DFT results

With DFT-LDA, we obtain for In2 O3 S3 Si2 (P1) (-1% uniaxial strain along [001]) a computed E_gap of 1.50 eV.
Calculations on F4 Sn1 (I-43m) with PBEsol+D3 yield a computed E_gap of 2.36 eV.
Experiment gives PbO (P4/nmm) a band gap of 1.92 eV (α-PbO litharge, tetragonal). Calculations on alpha-PbO (P4/nmm) with HSE yield a computed E_gap of 1.90 eV.
Experiment gives unstrained MgTe (phase not stated) a band gap of 3.49 eV. Calculations on MgTe (R-3m) (-3% uniaxial strain along [11-20], other dimensions held) with vdW-DF3-opt2 yield a computed E_gap of 2.03 eV.
In the lab, unstrained LaH2 (Fm-3m) shows a band gap of 0 eV (a metal, no gap). With HISS, we obtain for fluorite-type LaH2 (Fm-3m) (+2% biaxial strain in the (110) plane) a computed E_gap of 0.00 eV.
With HSE, we obtain for ordered In0.25Al0.75As (I-42m) a computed E_gap of 2.16 eV.
With WC, we obtain for Ba1 Cd1 In3 (I4mm) a computed E_gap of 0.00 eV.
With HSE, we obtain for HgZn3S2Se2 (Pm) (+3% uniaxial strain along [100]) a computed E_gap of 1.68 eV.
Experimentally, Bi2 Rh1 (phase not stated) has a band gap of 0 eV (a metal, no gap). With r²SCAN, we obtain for Bi2 Rh1 (C2/m) a computed E_gap of 0.00 eV.
Calculations on Ir1 S1 Si1 (P21/c) with GAM yield a computed E_gap of 1.03 eV.
Measurements on unstrained MgSiO3 (enstatite, Pbca) find a band gap of 8.8 eV (300 K, normal-incidence specular reflectance). With HSE, we obtain for ilmenite-type MgSiO3 (+1.5% uniaxial strain along [1-100]) a computed E_gap of 7.98 eV.
With HSE, we obtain for Pb1 S4 Sr3 (Pmmm) (on the lattice of Sr3PbSe4) a computed E_gap of 2.93 eV.
Calculations on ordered Sr0.2Ca0.8O (C2/m) (+1.6% biaxial strain in the (001) plane) with r²SCAN+D4 yield a computed E_gap of 4.00 eV.
Calculations on C3 Nb1 Ta2 W1 (R3m) with HISS+SOC yield a computed E_gap of 0.00 eV.
With GGA-PBEsol, we obtain for ordered KIn0.5Ga0.5H2 (Amm2) a computed E_gap of 1.10 eV.
With DD-r²SCANH, we obtain for Br1 I1 (P21/c) a computed E_gap of 2.20 eV.
Calculations on BaRhSi2 (R-3m) with HSE yield a computed E_gap of 0.00 eV.
With BLYP, we obtain for F6 Mn1 Rh1 (R-3) (remark: not the ground state) a computed E_gap of 0.00 eV.
Calculations on Al1 As4 B1 Ga2 (P-42m) with HSEsol yield a computed E_gap of 1.16 eV.
With PBEsol+D3(BJ), we obtain for Ga3 S2 Se1 Te3 Tl3 (P1) (at 1 GPa) a computed E_gap of 0.33 eV.
Calculations on Al1 Ca1 Rh1 Zr1 (F-43m) with B3LYP yield a computed E_gap of 1.88 eV.
With HSE, we obtain for CaPbSe2 (R-3m) a computed E_gap of 2.02 eV.
With B3LYP, we obtain for ordered KBa0.5Sr0.5I3 (C2/m) a computed E_gap of 5.03 eV.
Calculations on Ge3 Nb1 Si1 Ti1 (C2) with HSE yield a computed E_gap of 0.00 eV.